Computed values

Compound  Symmetry  Case  Functional  Remark  Formation energy [eV/atom]  measured
InPbGaF6  P312, No. 149  -  SCAN  doubtful: it includes the strain energy of another functional's geometry  -2.43  -
Ag4Cu5Al3  P3m1, No. 156  -  MACE-MPA-0 (machine-learned potential)  -  -0.04  -
NbZr5N5  C2/m, No. 12  -  MS-B86bl  doubtful: it includes the strain energy of another functional's geometry  -1.40  -
PtSSe  P6_3mc, No. 186  -  SCAN+rVV10  -  -0.53  -
Y4PdAu2Zn  R-3m, No. 166  -  DFT (r2SCAN)  -  -0.80  -
CuZrP2  P4/nmm, No. 129  -  DFT (r2SCAN)  -  -0.85  -
Al6NPAs4  Pm, No. 6  -  DFT (LDA)  -  -0.58  -
Ta7VC4  Pm  -  hybrid DFT (HSE06)  -  -0.73  -
YGa  Cmcm  -  AM05  doubtful: it includes the strain energy of another functional's geometry  -0.69  formation enthalpy = -140 kJ/mol (powder, high-temperature direct synthesis calorimetry)
LaZnAg3Si2  Amm2, No. 38  -  vdW-DF-C09  doubtful: it includes the strain energy of another functional's geometry  -0.35  -
InGaSe2  P4/mmm  -  DFT-PBEsol  -  -0.40  -
PSeO  I4/mmm, No. 139  -  hybrid DFT (HSE06)  doubtful: it includes the strain energy of another functional's geometry  0.04  -
Ta3Ni  Pm-3n, No. 223  -  SevenNet-0 (machine-learned potential)  -  -0.06  -
NbPtS2TeSe  P1, No. 1  P1 site ordering, fraction of unlike pairs = 80%  r2SCAN+D3(BJ)  -  -0.66  -
Ba2SrIrO6  Fm-3m, No. 225  -  DFT (r2SCAN)  -  -2.31  -
Nb3SnTe6  P6_322, No. 182  -  MACE-MPA-0 (machine-learned potential)  -  -0.40  -
Ba2BO3Br  P321, No. 150  -  DFT-PBEsol  -  -2.71  -
BaSnV2O8  P-3m1  -  DFT (r2SCAN)  -  -2.62  -
Ir5Co7  P3m1, No. 156  -  hybrid DFT (HSE06)  not the ground state; doubtful: it includes the strain energy of another functional's geometry  -0.04  -
Cd4S2SeTe  R3m, No. 160  -  DFT (r2SCAN)  -  -0.58  -
In2Ga3As5  Imm2, No. 44  -  DFT-PBEsol  -  -0.25  -
Pt3MoSe6Te2  Pmm2, No. 25  -  DFT (LDA)  doubtful: it includes the strain energy of another functional's geometry  -0.13  -
TiRh2Al  P4/mmm, No. 123  -  optB88-vdW  doubtful: it includes the strain energy of another functional's geometry  -0.93  -
Li3Au8  C2/m, No. 12  -  DFT (r2SCAN)  -  -0.38  -
Cu3TaSe4  I-42m, No. 121  -  vdW-DF2  -  -0.43  -
Sc3HfAg4  I4/mmm, No. 139  I4/mmm site ordering, fraction of unlike pairs = 42%  r2SCAN+SOC  doubtful: it includes the strain energy of another functional's geometry  -0.18  -
ZrTiCo2  P42/mmc  -  PET-OMat-S (machine-learned potential)  -  -0.32  -
Y3NiAg2  P4/mmm, No. 123  -  hybrid DFT (HSE06)  doubtful: it includes the strain energy of another functional's geometry  -0.35  -
Au7Al3  C2/m, No. 12  -  MS-B86bl  doubtful: it includes the strain energy of another functional's geometry  -0.34  -
Mn8P2Sb5As  Cm, No. 8  -  DFT (r2SCAN)  doubtful: it includes the strain energy of another functional's geometry  -0.06  -
Fe4MnGa5  P4/mmm, No. 123  -  DFT-PBEsol  -  -0.11  -
MgLi4P2  Cmmm  -  DFT (LDA)  -  -0.37  -